DFT results

At the rev-vdW-DF2 level, a (11-20)-oriented TaNb2C2 surface (R-3m, #166) (slab thickness = 9.4 Å) (remark: doubtful: it includes the strain energy of another functional's geometry) shows a surface energy of 3.5 J/m2.
At the PET-OMAD-S (machine-learned potential) level, Hf4ZrAl (P-6, #174) shows a bulk modulus of 100 GPa.
According to r2SCAN meta-GGA, substitutional indium on the magnesium site in lithium niobate-type magnesium titanium trioxide (1 in every 8 substituted) has a lattice constant a of 5.103 Å, a lattice constant c of 13.78 Å, a mean distance from the doped site to its 6 nearest neighbours of 2.165 Å and a change in volume per atom of 1.755 %.
According to SevenNet-l3i5 (machine-learned potential), ScNb2Si2 (P4/mbm) has an elastic constant C44 of 99.13 GPa, a Poisson's ratio (Hill average) of 0.251, a longitudinal speed of sound in a polycrystal of 6.489 km/s, a transverse speed of sound in a polycrystal of 3.743 km/s and an elastic Debye temperature of 481.8 K.
According to SevenNet-l3i5 (machine-learned potential), magnesium orthogermanate (R-3, #148) has a volume of 14 Å³/atom. Experimentally, Mg2GeO4 (Fd-3m) has a volume of 10.01 Å³/atom (diffraction).
According to DSH, Pb substituting for Tl (site 1 of 2) in RbScTl2I6 (R3) (1 in 6) has a calculated gap between filled and empty levels of 2.175 eV and a largest spin moment on one atom of 0.824 μB.
According to PBEsol0, substitutional chlorine on the oxygen site (site 2 of 2) in rhenium dioxytrifluoride (P2_1/c, #14) (1 in every 16 substituted) has a calculated gap between filled and empty levels of 3.342 eV and a net spin moment of the cell of 1 μB.
According to PBEsol+SOC, V6AlSn (Pm-3, #200) has a magnetic moment of 0.2 μB/atom.
According to MACE-MPA-0 (machine-learned potential), CaIr2O6 (P-31m, #162) (remark: without LO-TO splitting) has a highest zone-center phonon of 560 cm-1.
At the WC level, a neutral silver antisite on the strontium site (next to 3 Ag) in Sr7Pd2Ag2 (Imm2, #44) (33 atoms per supercell, pure elements as reference) (remark: doubtful: it includes the strain energy of another functional's geometry) shows a formation energy of 1.1 eV.
At the DFT-LDA level, VPtSe3Te (Pm, #6) shows a density of states within about 0.2 eV of the Fermi level of 0.461 states/eV per atom, a spin polarisation near the Fermi level of 59.47 % and a largest spin moment on one atom of 0.942 μB.
At the r2SCAN meta-GGA level, a neutral zinc antisite on the cadmium site (site 1 of 3) in Cd6ZnS7 (I-4m2, #119) (28 atoms per supercell, pure elements as reference) shows a formation energy of -0.2 eV.
At the SOGGA level, a (110)-oriented VRu2Zn surface (Fm-3m, #225) (slab thickness = 4.2 Å) shows a work function of 4.8 eV.
At the DFT (PBEsol) level, Ca substituting for La in LaAlB2O6 (R-3) (1 in 4) shows a net spin moment of the cell of 1 μB and a largest spin moment on one atom of 0.045 μB.
According to DFT (PBEsol), a (001) film of WPd4 (about 8 Å thick) has a calculated band gap of 0.0 eV.
According to WC, the (10-10) surface of CoPt5 (P-62m) (12.3 Å film) has a work function of 5.2 eV.